Computed values

* SrLa2SnO6 (R-3): r²SCAN+U ΔSCF, scaled to measurement (remark: in a strongly distorted host) lowest Ce³⁺ 4f–5d absorption energy 3.16 eV, Ce³⁺ 5d–4f emission energy 2.10 eV
* barium tetragermanate (BaGe₄O₉) (#150): PBEsol ΔSCF, scaled to measurement lowest Ce³⁺ 4f–5d absorption energy 4.11 eV, Ce³⁺ 5d–4f emission energy 3.94 eV
* Na₂Ca₃Cl₈ (#166): PBEsol ΔSCF, scaled to measurement lowest Ce³⁺ 4f–5d absorption energy 3.61 eV, Ce³⁺ 5d–4f emission energy 3.41 eV